Computed values

In experiments on Bi4O7 (P-1), the volume is 15.47 Å³/atom (diffraction).
Task: estimate the r²SCAN result for Bi$_{4}$O$_{7}$ (P-1, triclinic).
Answer: volume 15.7 Å³ per atom

Task: estimate the r²SCAN result for ZrPd$_{8}$In$_{7}$ (Pm-3m, cubic).
Answer: volume 17.6 Å³ per atom

In the lab, AgReO4 (I41/a) shows a volume of 14.18 Å³/atom (297 K, diffraction).
Q: What does r2SCAN+rVV10 give for scheelite-type AgReO$_{4}$?
A: The volume is 13.5 Å³ per atom.

Task: estimate the r²SCAN result for Na$_{2}$AuAs (Cmcm, orthorhombic).
Answer: volume 22.3 Å³ per atom

Task: estimate the r2SCAN+U+rVV10 result for Sr$_{2}$VCl$_{6}$ (C2/m, monoclinic).
Answer: volume 26.6 Å³ per atom

Task: estimate the r2SCAN+rVV10 result for BiSb$_{7}$Te$_{12}$ (C2/m, monoclinic).
Answer: volume 33.1 Å³ per atom

Q: What does r2SCAN+rVV10 give for Ti$_{2}$SnO$_{6}$ (P-31m, trigonal)?
A: The volume is 10.7 Å³ per atom.

In experiments on Al6C3N2 (R-3m), the volume is 11.08 Å³/atom (diffraction).
Q: What does r²SCAN give for Al$_{6}$C$_{3}$N$_{2}$ (R-3m, rhombohedral)?
A: The volume is 10.8 Å³ per atom.

Q: What does r²SCAN give for TaPd$_{5}$ (Cmmm, orthorhombic)?
A: The volume is 15.2 Å³ per atom.

Task: estimate the r2SCAN+rVV10 result for ordered HgSe$_{0.8}$S$_{0.2}$ (P3m1, trigonal).
Answer: volume 28.3 Å³ per atom

Q: What does GGA-PBEsol give for SrCo$_{2}$In$_{9}$ (P6/mmm, hexagonal)?
A: The volume is 22.6 Å³ per atom.

In experiments on Cr2SiO4 (Fddd), the volume is 10.89 Å³/atom (diffraction).
Task: estimate the r²SCAN result for Cr$_{2}$SiO$_{4}$ (Fddd, orthorhombic).
Answer: volume 10.9 Å³ per atom

Q: What does HSE give for Ga$_{2}$SnO$_{4}$F$_{2}$ (Pnma, orthorhombic)?
A: The volume is 12.2 Å³ per atom.

Experimentally, As2Se3 (P21/c) has a volume of 25.62 Å³/atom (diffraction).
Q: What does r2SCAN+rVV10 give for monoclinic As$_{2}$Se$_{3}$?
A: The volume is 26.1 Å³ per atom.

Q: What does r²SCAN give for LiLuSe$_{2}$ (R-3m, rhombohedral)?
A: The volume is 22.2 Å³ per atom.

Q: What does r²SCAN give for CsPt$_{2}$P$_{2}$ (I4/mmm, tetragonal)?
A: The volume is 24.6 Å³ per atom.